Simulation summary

LiBaGaF6 (P-31c), -0.5% uniaxial strain along [0001] | DFT (PBE) | lattice parameter a 5.335 angstrom | c lattice constant 11.12 angstrom | ρ 3.972 g/cm3 | ⟨d_NN⟩ 2.026 angstrom | shortest Ga nearest-neighbour distance 1.932 angstrom | longest Ga bond length in the first coordination shell 1.932 angstrom
Pb4HfZrSn2O12 (Amm2) | DFT (PBEsol) | lattice parameter a 8.163 angstrom | b lattice parameter 8.204 angstrom | c lattice constant 8.356 angstrom | ρ 9.068 g/cm3 | ⟨d_NN⟩ 2.127 angstrom | shortest O nearest-neighbour distance 1.978 angstrom
Fe2SiSn2 (Cmce) | DFT (PBE) | lattice parameter a 5.520 angstrom | b lattice parameter 17.88 angstrom | c lattice constant 6.592 angstrom
Ni2PtFe (R-3m) | DFT (PBE) | lattice parameter a 2.642 angstrom | c lattice constant 25.04 angstrom | ρ 12.12 g/cm3 | ⟨d_NN⟩ 2.520 angstrom
PbMgCu4 (P-6m2), 10 GPa | DFT (PBEsol) | lattice parameter a 4.306 angstrom | c lattice constant 5.156 angstrom | ρ 9.740 g/cm3 | ⟨d_NN⟩ 2.469 angstrom | mean radius of the first coordination shell around the copper site 2.728 angstrom
Ho3YN4 (Pm-3m) | DFT (PBEsol) | lattice parameter a 4.819 angstrom | ρ 9.492 g/cm3 | ⟨d_NN⟩ 2.410 angstrom
CdPbSeTe (R3m), uniaxially strained by -3% along [11-20] | DFT (r2SCAN) | lattice parameter a 4.327 angstrom | c lattice constant 21.45 angstrom | ρ 7.693 g/cm3 | ⟨d_NN⟩ 2.954 angstrom | shortest Pb nearest-neighbour distance 3.095 angstrom | longest Pb bond length in the first coordination shell 3.204 angstrom
cubic AlBiO3, 2 GPa | DFT (PBEsol) | lattice parameter a 3.742 angstrom | ρ 8.999 g/cm3 | ⟨d_NN⟩ 2.026 angstrom | shortest Bi nearest-neighbour distance 2.646 angstrom | longest Bi bond length in the first coordination shell 2.646 angstrom | ΔV/V -0.949 % [experiment: AlBiO3 (perovskite, R3c) at ambient pressure: density = 8.201 g/cm³ (from unit-cell volume)]
Ti2ZrSnO8 (Pmm2) | DFT (PBEsol) | lattice parameter a 3.452 angstrom | b lattice parameter 3.489 angstrom | c lattice constant 10.45 angstrom | ρ 5.721 g/cm3 | ⟨d_NN⟩ 1.971 angstrom | shortest Sn nearest-neighbour distance 2.010 angstrom
Cd2TeS (P-4m2) | DFT (PBEsol) | lattice parameter a 4.353 angstrom | c lattice constant 6.116 angstrom | ρ 5.510 g/cm3 | ⟨d_NN⟩ 2.612 angstrom
GeScBiTe4 (I-4m2), uniaxially strained by +1% along [001] | DFT (r2SCAN) | lattice parameter a 6.073 angstrom | c lattice constant 12.18 angstrom | ρ 6.186 g/cm3 | ⟨d_NN⟩ 2.951 angstrom | shortest Sc nearest-neighbour distance 2.922 angstrom | longest Sc bond length in the first coordination shell 3.038 angstrom
Al3Ga2Sb5 (Cm), -3% isotropic strain within the (001) plane | DFT (PBE) | lattice parameter a 14.16 angstrom | b lattice parameter 4.276 angstrom | c lattice constant 10.82 angstrom | ρ 4.743 g/cm3 | ⟨d_NN⟩ 2.649 angstrom | shortest Sb nearest-neighbour distance 2.643 angstrom
MoW2Si6 (C222), 12 GPa | DFT (PBEsol) | lattice parameter a 4.501 angstrom | b lattice parameter 7.804 angstrom | c lattice constant 6.500 angstrom | ρ 9.194 g/cm3 | ⟨d_NN⟩ 2.518 angstrom | shortest Mo nearest-neighbour distance 2.526 angstrom
NiPd3Co3Fe7 (P4mm), +3.6% isotropic strain within the (001) plane | DFT (PBE) | lattice parameter a 2.826 angstrom | c lattice constant 22.25 angstrom | ρ 8.836 g/cm3 | ⟨d_NN⟩ 2.535 angstrom | shortest Pd nearest-neighbour distance 2.673 angstrom | longest Pd bond length in the first coordination shell 2.826 angstrom
Ta4ZrC5 (R-3m) | DFT (PBEsol) | lattice parameter a 3.167 angstrom | c lattice constant 38.83 angstrom | ρ 12.92 g/cm3 | ⟨d_NN⟩ 2.229 angstrom | shortest C nearest-neighbour distance 2.217 angstrom | longest C bond length in the first coordination shell 2.303 angstrom
InFe2O4 (R-3m), -3% isotropic strain within the (0001) plane | DFT (PBEsol) | lattice parameter a 3.267 angstrom | c lattice constant 26.12 angstrom | ρ 5.995 g/cm3 | ⟨d_NN⟩ 1.967 angstrom | shortest Fe nearest-neighbour distance 1.900 angstrom | longest Fe bond length in the first coordination shell 2.289 angstrom [experiment: unstrained InFe2O4 ((1,1)-type, R-3m): a = 3.33 Å]
GeSi2 (C2/m), -1.5% biaxial strain in the (001) plane | DFT (PBEsol) | lattice parameter a 12.73 angstrom | b lattice parameter 3.849 angstrom | c lattice constant 5.553 angstrom | ρ 3.467 g/cm3 | ⟨d_NN⟩ 2.349 angstrom | shortest Ge nearest-neighbour distance 2.385 angstrom
CdNi (P-6m2) | DFT-LDA | lattice parameter a 2.809 angstrom | c lattice constant 4.191 angstrom
AgLaO2 (P63/mmc), 10 GPa | DFT (PBE) | lattice parameter a 3.704 angstrom | c lattice constant 12.11 angstrom | ρ 6.433 g/cm3 | ⟨d_NN⟩ 2.093 angstrom | shortest La nearest-neighbour distance 2.373 angstrom | longest La bond length in the first coordination shell 2.373 angstrom
SnTi2Pb3O9 (Pm), +1% isotropic strain within the (001) plane | DFT (PBEsol) | lattice parameter a 5.773 angstrom | b lattice parameter 3.999 angstrom | c lattice constant 8.840 angstrom | ρ 8.303 g/cm3 | ⟨d_NN⟩ 2.031 angstrom | shortest Ti nearest-neighbour distance 1.778 angstrom
Au2InGaO4 (C2/m), -3% uniaxial strain along [001] | DFT (r2SCAN) | lattice parameter a 12.50 angstrom | b lattice parameter 3.187 angstrom | c lattice constant 5.330 angstrom | ρ 10.13 g/cm3 | ⟨d_NN⟩ 2.030 angstrom | shortest Ga nearest-neighbour distance 1.957 angstrom
Mn4ZrP2 (P42/mnm) | DFT (PBE) | lattice parameter a 6.865 angstrom | c lattice constant 3.651 angstrom
Ni4Pt3PdSi8 (Pm), 20 GPa | DFT (PBEsol) | lattice parameter a 7.639 angstrom | b lattice parameter 3.370 angstrom | c lattice constant 7.640 angstrom | ρ 9.746 g/cm3 | ⟨d_NN⟩ 2.277 angstrom | shortest Si nearest-neighbour distance 2.205 angstrom
MnFePtNi9 (P4mm), +1% biaxial strain in the (110) plane | DFT (PBE) | lattice parameter a 3.599 angstrom | c lattice constant 10.88 angstrom | ρ 9.826 g/cm3 | ⟨d_NN⟩ 2.515 angstrom | shortest Fe nearest-neighbour distance 2.506 angstrom | longest Fe bond length in the first coordination shell 2.566 angstrom
orthorhombic perovskite barium titanium oxide, uniaxially strained by -0.8% along [100] | DFT (PBE) | lattice parameter a 3.950 angstrom | b lattice parameter 5.830 angstrom | c lattice constant 5.887 angstrom | ρ 5.713 g/cm3 | ⟨d_NN⟩ 2.064 angstrom | shortest Ba nearest-neighbour distance 2.790 angstrom [experiment: BaTiO3 (Amm2): a = 3.99, b = 5.669, c = 5.682 Å (diffraction, on the paper's own axes); unstrained BaTiO3 (phase II): density = 6.02 g/cm³ (calculated density, as from X-ray cell)]
magnesium metatitanate (C2/m) | DFT (r2SCAN) | lattice parameter a 11.17 angstrom | b lattice parameter 2.948 angstrom | c lattice constant 6.553 angstrom | ρ 3.824 g/cm3 | ⟨d_NN⟩ 1.897 angstrom | angle between the a and c axes of the conventional cell 104.7 deg [experiment: MgTiO3 (R-3): density = 3.91 g/cm³ (298 K)]
Li3Ni3AgO8 (R-3m), at 5 GPa | DFT (PBEsol) | lattice parameter a 5.786 angstrom | c lattice constant 13.76 angstrom | ρ 5.406 g/cm3 | ⟨d_NN⟩ 1.938 angstrom | shortest Ag nearest-neighbour distance 2.089 angstrom | longest Ag bond length in the first coordination shell 2.089 angstrom
NbTaO5 (P1) | DFT (PBEsol) (remark: doubtful: the cell's symmetry or starting geometry may have kept it from a lower structure) | lattice parameter a 3.840 angstrom | b lattice parameter 3.856 angstrom | c lattice constant 6.775 angstrom | ρ 6.095 g/cm3 | ⟨d_NN⟩ 1.923 angstrom
Ni2Co3Si10 (C2/m), uniaxially strained by +2% along [010] | DFT (PBE) | lattice parameter a 12.58 angstrom | b lattice parameter 3.875 angstrom | c lattice constant 9.282 angstrom | ρ 4.876 g/cm3 | ⟨d_NN⟩ 2.312 angstrom | shortest Si nearest-neighbour distance 2.293 angstrom
Bi2PrO4I (P4/mmm), 4 GPa | DFT (PBEsol) | lattice parameter a 3.927 angstrom | c lattice constant 9.077 angstrom | ρ 8.895 g/cm3 | ⟨d_NN⟩ 2.415 angstrom | shortest Bi nearest-neighbour distance 2.242 angstrom | longest Bi bond length in the first coordination shell 2.242 angstrom [experiment: Bi2PrO4I (P4/mmm) at ambient pressure: a = 3.969, c = 9.619 Å (diffraction)]
AuCoSi2 (Pmn21) | DFT (PBE) | lattice parameter a 3.511 angstrom | b lattice parameter 5.483 angstrom | c lattice constant 5.945 angstrom | ρ 9.057 g/cm3 | ⟨d_NN⟩ 2.355 angstrom
spinel CdIn2O4 (Fd-3m) | DFT (PBE) | lattice parameter a 9.318 angstrom | ρ 6.667 g/cm3 | ⟨d_NN⟩ 2.217 angstrom | shortest In nearest-neighbour distance 2.215 angstrom | longest In bond length in the first coordination shell 2.215 angstrom [experiment: a = 9.167 Å (spinel), density = 6.92 g/cm³ (spinel, powder)]